First-principles data

Nb5N2 (P-1, no. 2) by r2SCAN meta-GGA => ρ 8.21 g cm⁻³, energy relative to competing phases 22 meV per atom, cohesive energy of the solid 6.84 eV/atom, DOS(E_F) 0.46 per eV per atom
WMn4SiB2 (I4/mcm), (102) surface by r2SCAN meta-GGA => E_vac − E_F 4.41 eV
La2MgSiO6 (R-3), (11-20) surface by r2SCAN meta-GGA (remark: may be polar) => γ_surf 2.61 J m-2
MgCoS2 (Cm, no. 8) by r2SCAN+rVV10 => highest magnetic moment on any atom 2.15 Bohr magnetons, magnetisation μ_0M 0.00 T, magnitude of the spin polarisation P at the Fermi energy 0.00 %
LiBiO2(OH)2 (P21/c, no. 14) by r2SCAN+rVV10 => formation energy -1.29 eV/atom
TiSbTe4 (P2/c) by r2SCAN+rVV10 => formation energy -0.41 eV/atom
HfCrAs (Pnma) by r2SCAN meta-GGA => magnetization M 0.00 μ_B/atom
AgBiI (P-3m1, no. 164) by HSE06 with spin-orbit coupling => calculated E_gap 0.00 eV
Ca4AuSb3 (C2/c, no. 15) by r2SCAN+rVV10 => ρ 4.71 g cm⁻³, energy relative to competing phases 72 meV per atom, cohesive energy of the solid 3.67 eV/atom
Cr2Ge (I4/mmm, no. 139) by r2SCAN meta-GGA => ρ 6.78 g cm⁻³, energy relative to competing phases 57 meV per atom, cohesive energy of the solid 3.57 eV/atom
Ca8Ti7SiO24 (P-1, no. 2), (1 0 1)-oriented surface by r2SCAN meta-GGA => γ_surf 1.23 J m-2
TiSi2N4 (I-42d, no. 122) by r2SCAN meta-GGA => magnetization M 0.00 μ_B/atom
Cs5Ca10Br2Cl2F21 (C2, no. 5) by GGA-PBEsol => G 24 GPa, E 62 GPa
InVO4 (Cmcm, no. 63) by r2SCAN+rVV10 => ρ 4.77 g cm⁻³, energy relative to competing phases -55 meV per atom, cohesive energy of the solid 5.48 eV/atom; vs experimental value: InVO4 (phase not stated): density = 4.61 g/cm³ (crystalline phase)
Hf4O5H6 (P21/m, no. 11) by HSE06 hybrid DFT => calculated E_gap 0.00 eV
SmCu3Fe4O12 (Im-3, no. 204) by r2SCAN+U (remark: 4f levels left out) => calculated E_g (direct) 1.00 eV
WO3(N2O4) (P-4) by r2SCAN+rVV10 => ρ 4.00 g cm⁻³, energy relative to competing phases 28 meV per atom, cohesive energy of the solid 4.84 eV/atom
AlGeSe (P2/m, no. 10) by r2SCAN+rVV10 => formation energy -0.55 eV/atom
Ra2Sb2Te3 (R-3m), (0001) surface by r2SCAN+rVV10 => γ_surf 0.39 J m-2
MoAgAsS (P3m1, no. 156), (01-13)-oriented surface by r2SCAN+rVV10 (remark: may be polar) => γ_surf 1.22 J m-2
Mn7C (R-3, no. 148) by r2SCAN meta-GGA => highest magnetic moment on any atom 3.70 Bohr magnetons, magnetisation μ_0M 0.00 T, magnitude of the spin polarisation P at the Fermi energy 0.00 %, energetic preference for ferromagnetism over the lowest-lying alternative ordering -195 meV per magnetic atom
VCr2Cu (Cmme, no. 67) by r2SCAN meta-GGA => formation energy 0.04 eV/atom
Cs2Zn3Sn2 (R-3m, no. 166) by a search for other structures (r2SCAN, from learned potentials' guesses) => ΔE from this crystal to the lowest-energy alternative found by structure search -74 meV per atom
BiNbO4 (R3, no. 146) by SCAN => formation energy -2.12 eV/atom
MgZnS2 (I-42d, no. 122), (1 0 1)-oriented surface by r2SCAN+rVV10 => γ_surf 0.92 J m-2
AgRuS3 (P21, no. 4), no spin by r2SCAN+rVV10 => formation energy -0.44 eV/atom
LaFe2Si2 (I4/mmm, no. 139), double counting: fixed, bands: r2scan, kelvin: 600 by r2SCAN+DMFT at 600 K with a fixed double counting, paramagnetic => band gap of the paramagnetic state from DMFT 0.0 eV, DFT+DMFT mass enhancement factor 1.30, linear specific-heat coefficient γ (DMFT, per f.u.) 9.0 mJ/(mol K²), largest long-lived local moment along one axis in paramagnetic DMFT 0.21 Bohr magnetons, maximum DMFT instantaneous local moment √⟨m_z²⟩ 1.66 Bohr magnetons
CO2-I, (1 1 1)-oriented surface by r2SCAN meta-GGA => γ_surf 0.06 J m-2
BaAu2S2 (I41/amd) by r2SCAN meta-GGA => average volume per atom 27.1 A^3/atom; vs experimental value: volume = 26.10 Å³/atom (293 K, diffraction)
Bi2CrS4 (P21/m, no. 11) by r2SCAN+rVV10 => ρ 6.28 g cm⁻³, energy relative to competing phases 58 meV per atom, cohesive energy of the solid 3.62 eV/atom, DOS(E_F) 0.05 per eV per atom
Ga5Ge2 (P4/mmm) by r2SCAN meta-GGA => formation energy 0.20 eV/atom
Mg3SeS2 (Cc) by r2SCAN meta-GGA => average volume per atom 23.8 A^3/atom